W3VGeSi7 (Cm, No. 8) by PET-OMat-S (machine-learned potential) (remark: without LO-TO splitting) → highest zone-center phonon 421 cm⁻¹
ordered Sn0.2Ge0.8S0.2Se0.8 (C2/m, No. 12) by rev-vdW-DF2 → shear modulus (Hill average) 38.04 GPa, Young's modulus (Hill average) 92.77 GPa, Poisson's ratio (Hill average) 0.219, longitudinal speed of sound in a polycrystal 4.459 km/s, transverse speed of sound in a polycrystal 2.673 km/s, elastic Debye temperature 306.9 K
Hg3SO6 (P3121) by HSE06@PBE → calculated smallest direct gap 2.198 eV
NiAuSn8 (C222, No. 21) by DFT (LDA) → longest distance from Ni to its first shell of neighbours 2.675 Å
ordered Zn0.5Cd0.5Se (P3m1, No. 156) by DFT (LDA) → calculated smallest direct gap 0.344 eV; vs measured: Zn0.5Cd0.5Se (alloy, F-43m): band gap 2.1 eV (experimental value quoted from Adachi's 2009 compilation)
TaCrAlC (P-3m1, No. 164), pressure: 20 GPa by rSCAN → density of states within about 0.2 eV of the Fermi level 0.338 states/eV per atom
GePb4 (R-3m) by TPSS (remark: doubtful: it includes the strain energy of another functional's geometry) → formation energy 0.4 eV per atom
zinc-blende Sn0.5Ge0.5, +3% equibiaxial strain in (001), other strain components zero by PET-OMAD-S (machine-learned potential) → energy relative to the unstrained cell 16.09 meV/atom, mean in-plane stress, positive in tension 2.876 GPa
ZrNb2 (Fd-3m) by DFT (PBEsol) → Poisson's ratio (Hill average) 0.406, longitudinal speed of sound in a polycrystal 4.912 km/s, transverse speed of sound in a polycrystal 1.953 km/s, elastic Debye temperature 244.7 K
Hf2ZrS4Se2, freestanding sheet, uniaxial Δa/a_0 = +0.8%, with a the shortest lattice vector by DFT (r2SCAN) → electron affinity 5.0 eV
MnTiCl6, freestanding sheet, strained +2.4% along both in-plane axes by DFT (PBE) → ionization energy 6.4 eV
ordered Zn0.25Cd0.75Se (P-43m, No. 215) by DFT (PBE) → lattice constant a 6.083 Å, density 5.300 g/cm³, mean distance to the nearest neighbour 2.572 Å